First-principles data

Calculations on VNaSe₂ in R3̄m, #166 (in the NaInSe₂ lattice) with GGA-PBEsol yield a calculated band gap of 0.00 eV.

With GGA-PBEsol, we obtain for Fe6GaSb in P-6m2 (no spin) a calculated band gap of 0.00 eV.

Calculations on vacancy-ordered double perovskite PtRb₂Br₆ (in the Rb₂SeBr₆ lattice) with GGA-PBE yield a calculated band gap of 1.31 eV.

With HSE, we obtain for Pb₂SiN₂Cl₂ in C2/m, #12 a calculated band gap of 3.48 eV.

Calculations on Al₂La in Fd3̄m, #227 (in the EuAl₂ lattice) with r²SCAN yield a calculated band gap of 0.00 eV. In the lab, unstrained Al2La (Fd-3m) shows a band gap of 0 eV (a metal, no gap).

With PBE0, we obtain for cubic Cs₃Sb (at 1 GPa) a calculated band gap of 2.03 eV. When Cs3Sb (DO3, Fm-3m) at ambient pressure is measured, the band gap is 1.6 eV.

With r²SCAN, we obtain for ordered Ag₂Sb₀.₅As₀.₅ in P4mm, #99 a calculated band gap of 0.00 eV.

With GGA-PBE, we obtain for Nb₃YC₃ in P6̄m2, #187 (under biaxial strain of +3% in the (0001) plane, other dimensions fixed) a calculated band gap of 0.00 eV.

With PBEsol+U, we obtain for TiGeSiO6 in P2 a calculated band gap of 4.32 eV.

Calculations on pyrochlore In₂Ge₂O₇ (at 4.5 GPa) with PBE0@PBE yield a calculated band gap of 3.96 eV. In the lab, In2Ge2O7 (C2/m) at ambient pressure shows a band gap of 4.43 eV.

With r2SCANh, we obtain for h-BN in P6₃/mmc, #194 ((0001) in-plane biaxial strain of -1.2%) a calculated band gap of 4.98 eV. Experiment gives unstrained BN (hexagonal, P63/mmc) a band gap of 6.4 eV (approximate).

Calculations on a sheet of SnYSbTe4 with PBEsol+SOC yield a calculated band gap of 0.23 eV.